First-principles data

compound  space group  case  expt.  functional  computed lowest direct band-gap energy E_dir [eV]
BiBr₂F₂Na  P4mm  -  -  GW (G0W0@PBE)  3.020
cadmium platinum fluoride (CdPtF₆)  R3̄m  -  -  GLLB-SC  4.343
Ge₃N₈Zr₃  R3̄m  -  -  HSE06+D3(BJ)  0.440
zirconium tin selenide (ZrSnSe₄)  P3̄m1  -  -  LDA  0.867
strontium scandium tin oxide (SrSc₂SnO₆)  R32  at 4 GPa  -  PBEsol  1.336
magnesium zinc oxide (MgZn₂O₃)  Cm  Cm order with 44% unlike pairs  MgZn2O3 (alloy, P63mc): band gap = 3.99 eV (film, optical transmission)  HSE06@PBE  3.436
TiO2  P42/nmc  on the lattice of ZrO2  unstrained TiO2 (anatase, I41/amd): smallest direct gap = 3.5 eV  TASK  2.641
Sn2GeCdO4  -  sheet  -  HSE06@PBE  2.210
ordered Sn₀.₅Ge₀.₂₅Si₀.₂₅O₂  C2  -3% uniaxial strain along [100]  -  PBEsol  2.586
zincblende zinc sulfide  F4̄3m  +1% uniaxial strain along [111]  unstrained ZnS (sphalerite, F-43m): band gap = 3.6 eV (at Γ)  LDA  2.073
sodium strontium lead sulfide (Na₂SrPbS₄)  I4̄2m  -  -  HSE06@PBE  2.729
CuGaO₄Si  I2₁2₁2₁  at 3 GPa  -  B3LYP  2.531
calcium bismuth tantalum oxide (Ca₂BiTaO₆)  I4/m  -  -  r2SCAN  2.833
ordered Rb₂K₀.₅Na₀.₅AuO  P4/mmm  -  -  PBEsol+D3  0.332
C₂SiTi  P6₃mc  on the lattice of HfSiC2  -  HSEsol  1.851
molybdenum trioxide  -  ultrathin sheet  -  rSCAN  2.887
beta-quartz germanium dioxide  -  -  GeO2 (rutile, P42/mnm): band gap = 4.68 eV  HSE06@PBE  5.409
antifluorite lithium telluride  Fm3̄m  at 1 GPa  -  r2SCAN  4.073
Al2Ge4O11  P-1  +1% uniaxial strain along [010]  -  rev-vdW-DF2  2.064
2H-MoTe2  P63/mmc  +2% biaxial strain in the (0001) plane  MoTe2 (P63/mmc): smallest direct gap = 1.06 eV (roughly, as the A exciton's energy, at an unstated temperature, by spectroscopic ellipsometry, on exfoliated multilayer flakes)  rev-vdW-DF2  0.881
silicon carbide  P6̄m2  started as P-6m2  SiC (3C, F-43m): smallest direct gap = 5.8 eV (X5v-X1c critical point transition, assigned with band calculation, reflectivity)  PBE  1.854
AsGa₃P₂  Imm2  +1.2% uniaxial strain along [001]  -  PBE  0.972
tetragonal lead titanate  P4mm  +1.6% biaxial strain in the (001) plane, other dimensions held  -  revTPSS  1.796
ordered Sn₀.₂₅Si₀.₇₅  P3m1  +1.6% biaxial strain in the (0001) plane  -  r2SCAN  0.157